| formula | symmetry | case | functional | remark | result | experimental value |
|---|---|---|---|---|---|---|
| SrPt2B | P3212 | Ga substituting for B, 1 in 9 | PBEsol | - | N(E) within ~0.4 eV of EF 0.355 states/eV per atom | - |
| Au3Bi5Sb | P31m | (10-10) surface, 11.7 Å film | PBEsol | - | average nearest-neighbor distance 2.840 Å; distance between the top and bottom atomic planes of the slab 10.11 Å; shortest interatomic contact 2.781 Å | - |
| TiTaSn | I4/mmm | - | r2SCAN | - | lattice parameter a 3.985 Å; c-axis lattice parameter 14.72 Å; mass density 9.877 g/cm³; average nearest-neighbor distance 2.813 Å; shortest interatomic contact 2.810 Å | - |
| rhombohedral KO3I | R3m | - | MACE-MPA-0 (machine-learned potential) | - | volume 19.2 Å³ per atom | KO3I (P1): volume = 17.76 Å³/atom (diffraction) |
| Mg2ScSn3 | Cmmm | - | LDA | without LO-TO splitting | top zone-centre optical mode 217 cm^-1 | - |
| TaNi2Al5 | I4/mmm | Zr replacing Ta, 1 in 5 | r2SCAN | - | substitutional energy -1.04 eV | - |
| Ga4GeSb2Se | I-42m | S replacing Sb, 1 in 10 | HSE06 | - | calculated electronic gap between occupied and empty levels 0.000 eV | - |
| TaPt2(110) | I4/mmm | 4.8 Å film | PBEsol | - | N(E) within ~0.2 eV of EF 0.678 states/eV per atom | - |
| Ca2H3Br(11-20) | P-3m1 | 11.6 Å film | HISS | doubtful: it includes the strain energy of another functional's geometry | E_surf 0.52 J m⁻² | - |
| HfTiPdCu | P4mm | - | PBEsol | without LO-TO splitting | top zone-centre optical mode 259 cm^-1 | - |
| BaSr | - | (001)-oriented film, about 10 Å thick, with Eu for the outermost Sr | PBEsol | - | N(E) within ~0.2 eV of EF 1.571 states/eV per atom; spin polarization near EF 11.46 %; max. atomic spin moment ms 7.131 μ_B | - |
| BaSrRhGe | R3m | neutral Ba vacancy, 28-atom cell, from the pure elements | PET-OMAD-S (machine-learned potential) | - | defect formation energy 1.67 eV | - |
| SrMgPt2Si2 | P-3m1 | (10-10) surface, 11.0 Å film | r2SCAN+D3(BJ)-ATM+SOC | - | electron work function 4.45 eV | - |
| ZrMoSe4 | Cm | freestanding sheet, 1 layer | LDA | - | electron affinity χ 5.70 eV | - |
| Cs2BaCd2Se4(010) | C2/m | 8.9 Å film | r2SCAN | - | ionization potential (IP) 4.04 eV | - |
| LaIr2Al2 | P4/nmm | (100) surface, 12.8 Å film | HSE06 | - | electron work function 3.87 eV | - |